DFT results

crystal	space group	case	observed	method	remark	result
Cu3Au-type Ir3Nb	-	-	-	PBE	-	D(E) averaged from about 0.2 eV below to about 0.2 eV above EF 0.401 states/eV per atom; mean magnitude of the group velocity on the Fermi surface 5.972 10⁵ m/s; VRH shear modulus G 205.0 GPa; Young's modulus (Voigt–Reuss–Hill average) 505.6 GPa; C11 521.5 GPa; C12 213.3 GPa
cubic Al3Rh	Pm-3m, cubic	-	-	LDA	without LO-TO splitting	highest optical phonon frequency at Γ 370 cm^-1
Pb2CdS3	P-3m1	-	-	LDA	-	lowest zone-centre optic mode frequency (negative when imaginary) 52.27 cm^-1
wurtzite boron monophosphide	-	+1% biaxial strain in the (0001) plane	-	GFN1-xTB (tight binding)	-	lowest zone-centre optic mode frequency (negative when imaginary) 191.4 cm^-1
tetragonal AlBN2	P-4m2, tetragonal	+2% biaxial strain in the (110) plane, other dimensions held	-	optB88-vdW	-	me* 0.42 m_e
AlH3	R-3c	at 5 GPa	AlH3 (R-3c) at ambient pressure: optical gap = 3.72 eV (powder, UV-vis diffuse reflectance absorption edge)	PBE0	-	calculated bandgap energy 4.74 eV
WC-type molybdenum monophosphide	-	+1.6% uniaxial strain along [0001], other dimensions held	-	AM05	-	D(E) averaged from about 0.2 eV below to about 0.2 eV above EF 0.379 states/eV per atom; mean magnitude of the group velocity on the Fermi surface 6.372 10⁵ m/s; unscreened plasma energy averaged over polarisation directions 5.566 eV; Drude plasma frequency for light polarized in the basal plane 5.231 eV; intraband plasma frequency ωp (E ∥ c) 6.182 eV; orientationally averaged ρλ figure of merit 11.06 10⁻¹⁶ Ω m²
tetragonal MoTi2CN2	I4/mmm, tetragonal	-	-	PBEsol	-	in-plane ρ0 × λ (⊥ c) 5.534 10⁻¹⁶ Ω m²; c-axis resistivity–mean free path product 22.44 10⁻¹⁶ Ω m²; Voigt-Reuss-Hill Poisson ratio ν_VRH 0.249; polycrystalline P-wave velocity 9.243 km s⁻¹; S-wave velocity of the polycrystalline material 5.342 km s⁻¹; Debye temperature (elastic) 830.3 K
CaC2-I	I4/mmm	-3% uniaxial strain along [110]	unstrained CaC2 (P-1): volume = 16.32 Å³/atom (diffraction)	PET-OMat-S (machine-learned potential)	-	atomic volume 15.8 Å³/atom
TiNiSi	F-43m	-	TiNiSi (Pnma): volume = 13.19 Å³/atom (diffraction)	LDA	-	atomic volume 13.6 Å³/atom
cubic Pb2Si	Fm-3m, cubic	-	-	PBEsol	-	density 8.641 g/cm3; mean nearest-neighbor separation 3.023 angstrom; unit cell dimension a 6.980 angstrom; ⟨dNN⟩ (Pb site, 4-fold coordination) 3.023 angstrom
cubic CdTi3C	Pm-3m, cubic	-	-	PET-OMAD-S (machine-learned potential)	-	polycrystalline P-wave velocity 6.697 km s⁻¹; S-wave velocity of the polycrystalline material 3.930 km s⁻¹; Debye temperature (elastic) 529.7 K
hcp thallium metal	-	at 2 GPa	Tl (P63/mmc) at ambient pressure: volume = 28.04 Å³/atom (5 K, diffraction)	PBEsol	-	atomic volume 27.2 Å³/atom
cubic BAs	F-43m	-	smallest direct gap = 4.12 eV (298 K, ellipsometry)	MS2	-	calculated smallest valence-to-conduction band gap at the same k-point 3.922 eV
rhombohedral Hf2CP	R3m, rhombohedral	-	-	PBEsol	without LO-TO splitting	highest optical phonon frequency at Γ 586 cm^-1
2H-SiC	P63mc	-2.25% biaxial strain in the (10-10) plane, other dimensions held	-	PBEsol	-	strain-induced change in total energy 19.99 meV atom⁻¹; average in-plane normal stress (+ tensile, − compressive) -14.29 GPa
AlBP2	P-4m2	-	-	PBEsol	-	Debye temperature (elastic) 701.9 K
CsO	P63/mmc	-	CsO (Immm): density = 4.74 g/cm³ (powder, X-ray density)	PBEsol	-	density 5.046 g/cm3; mean nearest-neighbor separation 2.283 angstrom; unit cell dimension a 4.788 angstrom; lattice parameter c 9.872 angstrom; ⟨dNN⟩ (Cs site, 6-fold coordination) 3.059 angstrom
Be	P63/mmc	-	band gap = 0 eV (a metal, no gap)	LDA	-	calculated bandgap energy 0.00 eV
monoclinic zirconium oxide	P21/c, monoclinic	at 6 GPa	ZrO2 (monoclinic, P21/c) at ambient pressure: smallest direct gap = 5.3 eV (electron energy loss spectroscopy)	PBEsol	-	calculated smallest valence-to-conduction band gap at the same k-point 3.935 eV
RuMo	P-6m2	-	-	PBEsol	-	C13 178.2 GPa; C33 577.4 GPa; C44 123.9 GPa; Voigt-Reuss-Hill Poisson ratio ν_VRH 0.313; polycrystalline P-wave velocity 6.467 km s⁻¹; S-wave velocity of the polycrystalline material 3.376 km s⁻¹
hcp hafnium metal	-	-	volume = 22.35 Å³/atom (diffraction)	r2SCAN	-	atomic volume 22.3 Å³/atom
hexagonal lithium niobite (LiNbO2)	P63/mmc, hexagonal	at 16 GPa	-	optB86b-vdW	-	me* 1.51 m_e
tetragonal GaYN2	P-4m2, tetragonal	-	-	GW (G0W0 from PBEsol)	-	calculated smallest valence-to-conduction band gap at the same k-point 2.640 eV